First-principles data

Formula  Symmetry  Case  Theory  Remark  Result  expt.
GeS2  P42/nmc  -  HSE06+D3(BJ)  -  atomic volume 21 A^3/atom  GeS2 (I-42d): volume = 22.88 Å³/atom (diffraction)
PF5  P63/mmc  at 1 GPa  HSE06+D3  without LO-TO splitting  top zone-centre optical mode 1012 1/cm  -
TiVP  P-62m  -  PBEsol  -  c33 288.8 GPa; c44 129.7 GPa; ν (Hill average) 0.275; longitudinal sound velocity v_l (polycrystalline) 7.911 km/s; S-wave velocity of the polycrystalline material 4.404 km/s; elastic-constant Debye temperature T_D 618.4 K  -
ordered CaAuAs0.5P0.5  P3m1  shear strain of +1.8% between the [0001] and [11-20] directions  PBEsol  without LO-TO splitting  top zone-centre optical mode 224 1/cm  -
Hf2SnSe6  P-3m1  -  HSE06+D3  -  computed lowest direct band-gap energy E_dir 1.819 eV  -
CdSnP2 chalcopyrite  -  shear strain of +1.5% between the [110] and [001] directions  r2SCAN+D3(BJ)  -  elastic strain energy 0.767 meV/atom; shear stress σ_s 0.652 GPa  -
Al2BPAs2  P3m1  (0001) biaxial strain, ε = +0.5%  HSE12s  -  computed lowest direct band-gap energy E_dir 1.057 eV  -
Zr4ZnInN2  P-6m2  fixed Ti4ZnInN2 cell  PBEsol  -  mean density of states in a window of roughly ±0.2 eV centred on E_F 0.420 states/eV per atom  -
Sc2ZrSe4  Cmmm  -  PBEsol  -  mean density of states in a window of roughly ±0.2 eV centred on E_F 0.496 states/eV per atom; Voigt–Reuss–Hill shear modulus 45.24 GPa; VRH Young's modulus 111.5 GPa; ν (Hill average) 0.233; longitudinal sound velocity v_l (polycrystalline) 4.881 km/s; S-wave velocity of the polycrystalline material 2.881 km/s  -
Rb2TeS2  Cmc21  -  HISS  -  computed lowest direct band-gap energy E_dir 2.440 eV  -
Ga5N2As3  Imm2  -  PBEsol  -  formation energy from the elements -0.2 eV atom⁻¹  -
PtCd5  P-62m  on the lattice of PtAg5  v2-sregTM  -  mean density of states in a window of roughly ±0.2 eV centred on E_F 0.262 states/eV per atom  -